[r2SCAN meta-GGA] Hf2CrZn in P4/mmm: volume = 17.2 Å³/atom
[DFT (PBEsol)] AuCu4Ag2In2 in C2/m: volume = 15.3 Å³/atom
[HSE06 hybrid DFT] BeZnGe2N4 in Aem2: density = 5.570 g/cm³, mean distance to the nearest neighbour = 1.842 Å, lattice constant a = 6.196 Å, lattice constant b = 6.174 Å, lattice constant c = 8.593 Å
[r2SCAN meta-GGA] TiMnCrO6 in P312 (remark: not the ground state): volume = 9.6 Å³/atom
[DFT (PBEsol)] RuTiTaO6 in P42nm, biaxially strained by -1% in the (001) plane: net magnetic moment = 0.11 μB/atom
[r2SCAN+rVV10] Ge3S2Te4 in P3m1: volume = 25.4 Å³/atom
[MACE-MPA-0 (machine-learned potential)] Sc2MnAgC in P4/mmm: bulk modulus = 74 GPa
[SevenNet-0 (machine-learned potential)] MgTaCo4Ga2 in P4/mmm, uniaxial strain ε = +1.5% along [110]: energy relative to the unstrained cell = 0.535 meV/atom, uniaxial stress, positive in tension = 0.858 GPa
[DFT (PBEsol)] NbFeIr2 in P4/mmm (remark: without LO-TO splitting): highest zone-center phonon frequency = 212 cm-1
[DFT (PBEsol)] CsTlIn2ICl3 in Pm (remark: doubtful): lattice constant a = 7.701 Å
[DFT (PBEsol)] Y3O2 in R-3m: calculated band gap = 0.00 eV
[TASK] InGaS3 in P61: calculated band gap = 3.50 eV; vs observed: band gap = 2.73 eV (imaging spectroscopic ellipsometry)
[DFT (PBEsol)] Ag3CuAl2 in Amm2, on the lattice of Ag3CuIn2: density of states within about 0.2 eV of the Fermi level = 0.285 states/eV per atom
[r2SCAN+D3(BJ)] C18H12P4 in P-1: formation energy = 0.17 eV/atom
[DFT-LDA] MgLaNi2Ga2 in P-3m1, biaxially strained by +2.4% in the (0001) plane (remark: doubtful): energy relative to the unstrained cell = 12.47 meV/atom
[DFT (PBEsol)] GaHfZr2N4 in P2/m: formation energy = -1.34 eV/atom
[r2SCAN meta-GGA] ordered Hf0.75Ti0.25O2 in Pmmm, 1.5 GPa: longest distance from Ti to its first shell of neighbours = 2.132 Å, change in volume = -0.538 %
[SevenNet-l3i5 (machine-learned potential)] LiYTi2O6 in R3: bulk modulus = 114 GPa
[r2SCAN meta-GGA] eta-AuSn4 in Ccce, uniaxial strain ε = +3.6% along [100]: lattice constant a = 6.726 Å, lattice constant b = 11.79 Å, lattice constant c = 6.512 Å, density = 8.643 g/cm³, mean distance to the nearest neighbour = 2.896 Å, shortest distance from Au to its first shell of neighbours = 2.896 Å; vs observed: AuSn4 (Ccce): a = 6.516 Å (298 K, Bond X-ray diffractometry, on the paper's own axes); unstrained AuSn4 (η, PtSn4 type, Aea2): density = 9.2 g/cm³
[PET-OMAD-S (machine-learned potential)] Ir3Sn4 in C2/m, -3.6% uniaxial strain along [100]: energy relative to the unstrained cell = 12.26 meV/atom, uniaxial stress, positive in tension = -5.359 GPa
[MACE-MPA-0 (machine-learned potential)] Sr3Ta2ZrO9 in P-3m1: elastic constant C44 = 89.74 GPa, Poisson's ratio (Hill average) = 0.318, longitudinal speed of sound in a polycrystal = 6.100 km/s, transverse speed of sound in a polycrystal = 3.149 km/s, elastic Debye temperature = 437.7 K
[HSE12s] CsAgC2 in P42/mmc: onset of strong absorption (10 per μm) = 4.018 eV, reflectance at 589 nm = 8.774 %, refractive index at 589 nm = 1.842, extinction coefficient at 589 nm = 0.000, refractive index at 193 nm = 1.429, extinction coefficient at 193 nm = 0.556
[HSE06+D3(BJ)] C12H6Se6 in C2/c, 6 GPa (remark: doubtful: the cell isn't fully relaxed): calculated band gap = 1.16 eV
[SevenNet-0 (machine-learned potential)] Ba2Cu2Cd2O5 in C2/m: bulk modulus = 78 GPa